First-principles data

Task: estimate the r²SCAN result for WPd4Pt4 [I4/mmm].
Answer: volume 15.1 Å³/atom

Task: estimate the r²SCAN result for Pd5TlAs [P4/mmm].
Answer: volume 16.5 Å³/atom

Q: What does r²SCAN give for K2NaVO4 [P2_1/m, monoclinic]?
A: The volume is 16.1 Å³/atom.

Task: estimate the r2SCAN+rVV10 result for SiP2OF2 [P-1, triclinic].
Answer: volume 15.9 Å³/atom

Task: estimate the r²SCAN result for ZrSn2S6 [P-31m, trigonal].
Answer: volume 24.8 Å³/atom

Q: What does rev-vdW-DF2 give for Hg3TeF6 [R-3, rhombohedral]?
A: The volume is 19.1 Å³/atom.

Q: What does r²SCAN give for KNa3In4O8 [R-3m, rhombohedral]?
A: The volume is 12.8 Å³/atom.

Task: estimate the r²SCAN result for LiBi2 [I4/mmm].
Answer: volume 26.6 Å³/atom

Task: estimate the r²SCAN result for Zr4TlC3 [R-3m, rhombohedral].
Answer: volume 15.8 Å³/atom

Measurements on YMgAg (P-62m) find a volume of 23.37 Å³/atom (diffraction).
Q: What does r²SCAN give for YMgAg [P-62m, hexagonal]?
A: The volume is 23.5 Å³/atom.

Experimentally, TaSbO4 (Pnna) has a volume of 13.37 Å³/atom (diffraction).
Q: What does r2SCAN+rVV10 give for TaSbO4 [Cc, monoclinic]?
A: The volume is 13.5 Å³/atom.

Task: estimate the r²SCAN result for NaMgPd2 [P4/mmm].
Answer: volume 17.0 Å³/atom

Task: estimate the r2SCAN+rVV10 result for Tl3OBr [Pmma].
Answer: volume 26.5 Å³/atom

Q: What does r2SCAN+rVV10 give for Y3Ru2Ge3 [Cmcm]?
A: The volume is 19.9 Å³/atom.

As measured, GaSe (P63/mmc) has a volume of 24.13 Å³/atom (diffraction).
Q: What does r2SCAN+D4 give for GaSe [C2/m, monoclinic]?
A: The volume is 27.4 Å³/atom.

Task: estimate the r²SCAN result for LiTb3SnTe3 [Pm-3m, cubic].
Answer: volume 29.5 Å³/atom

Q: What does r²SCAN give for BaAsH [Cmcm, orthorhombic]?
A: The volume is 23.6 Å³/atom.

Q: What does r²SCAN give for Pd6SnTe2 [I4mm, tetragonal]?
A: The volume is 19.0 Å³/atom.

Measurements on SrV2O6 (Pnma) find a volume of 12.49 Å³/atom (diffraction).
Task: estimate the PBEsol result for SrV2O6 [C2/m, monoclinic].
Answer: volume 16.3 Å³/atom

In the lab, BaAl(BO3)F2 (P63/m) shows a volume of 12.12 Å³/atom (diffraction).
Q: What does r²SCAN give for BaAl(BO3)F2 [P63/m]?
A: The volume is 12.1 Å³/atom.

Task: estimate the r²SCAN result for KInF3 [P-1, triclinic].
Answer: volume 19.1 Å³/atom

Measurements on TaOI2 (C2/m) find a volume of 26.61 Å³/atom (293 K, diffraction).
Task: estimate the r2SCAN+rVV10 result for TaOI2 [Pmma, orthorhombic].
Answer: volume 26.9 Å³/atom

When ZnSeO3 (Pbca) is measured, the volume is 13.40 Å³/atom (diffraction).
Task: estimate the r²SCAN result for ZnSeO3 [P21/c].
Answer: volume 13.5 Å³/atom

Q: What does r²SCAN give for Cs2TlScCl6 [Fm-3m, cubic]?
A: The volume is 33.8 Å³/atom.